Calculated properties

DFT-r2SCAN predicts that ordered Mg0.75Zn0.25S (space group Pmn2_1, No. 31) has a ΔHf of -1.48 eV atom⁻¹. DFT-r2SCAN gives ζ-Ta4C3 (space group R-3m) a twice the first moment of the Eliashberg function α²F(ω) in r2SCAN of 513 meV² and an Allen-Dynes logarithmic average frequency ωln calculated with the r2SCAN functional of 24.1 meV. Boltzmann equation in the hybrid HSE06 predicts that rutile GeO2 (space group P42/mnm) (temperature: 300) has a mean phonon thermal conductivity at room temperature from Boltzmann transport with the HSE06 hybrid functional of 46.48 W/mK, a κL along the lowest-κ direction at room temperature (HSE06, BTE) of 38.30 W/mK, a κL,max/κL,min at room temperature (HSE06, BTE) of 1.64, a mean frequency-normalised phonon linewidth at room temperature from HSE06 Boltzmann transport of 0.90 % and a fractional contribution of the wave-like channel to κph at room temperature (BTE, HSE06 force constants) of 1.00 %. Experiment gives GeO2 (P42/mnm) a thermal conductivity of 52.9 W/(m K) (film, 1100 nm, along c, 300 K, time-domain thermoreflectance). r2SCANh gives VSbO5 (space group Cc, No. 9) an electronic contribution to the dielectric constant of 4.06, a lowest optical phonon frequency at Γ of 53 cm-1, a highest Γ-point phonon frequency including LO–TO splitting of 1105 cm-1 and a mean polar phonon frequency of 185 cm-1.